WMo2N3 (No. 194)
functional: PET-OMat-S (machine-learned potential)
incompressibility: 349 GPa

Sr2HfZrO6 (No. 123)
functional: SevenNet-0 (machine-learned potential)
volume per atom: 14.5 Å^3/atom

GePb3C3Sn (No. 6), -1% (100) biaxial strain
functional: LAK
theoretical Eg: 0.00 eV

SrAu5 (No. 191)
functional: r2SCAN meta-GGA
volume per atom: 21.3 Å^3/atom
expt.: volume = 21.10 Å³/atom (diffraction)

HfN (No. 225), constrained to the TiN lattice
functional: GGA-PBEsol
remark: without LO-TO splitting
maximum zone-center phonon frequency (no LO-TO splitting): 718 cm-1

HgMoNSb (No. 156)
functional: GGA-PBE
volume per atom: 29.4 Å^3/atom

LaPbAlNbO6 (No. 216), +2% (111) biaxial strain
functional: rSCAN
theoretical Eg: 0.00 eV

W (No. 229)
functional: r2SCAN meta-GGA
N(E) within ~0.2 eV of EF: 0.392 states/eV per atom
mean carrier speed at the Fermi energy: 8.737 10⁵ m/s
G_VRH: 158.9 GPa
aggregate Young's modulus Y (VRH): 411.2 GPa
elastic modulus C11: 570.1 GPa
elastic modulus C12: 212.9 GPa
expt.: shear modulus = 161 GPa (polycrystal, 293 K), Young's modulus = 405 GPa (293 K), C11 = 502 GPa (single crystal, 298 K), C12 = 204.4 GPa (single crystal, 300 K)

Mg2ZnO3 (P-3m1), -1.5% uniaxial strain along [0001]
functional: r2SCAN meta-GGA
min. optical phonon freq. at Γ (imag. as negative): 148.8 cm-1
average electronic part of the relative permittivity: 3.448
long-wavelength refractive index n∞ averaged over polarisation directions: 1.857
birefringence (ne − no): -0.027

In3ScO6 (No. 146), [1-100], [11-20] shear strain component = +4.5%
functional: SevenNet-0 (machine-learned potential)
E_strained − E_unstrained: 4.686 meV/atom
shear stress τ: 2.574 GPa

Mn2FePt3 (No. 65)
functional: GGA-PBE
remark: doubtful: it includes the strain energy of another functional's geometry
heat of formation: -0.18 eV atom⁻¹

SiGe (P63/mmc)
functional: GGA-PBE
mean carrier speed at the Fermi energy: 11.68 10⁵ m/s
relative energy E_rel (reference: R3m structure): 328.8 meV/atom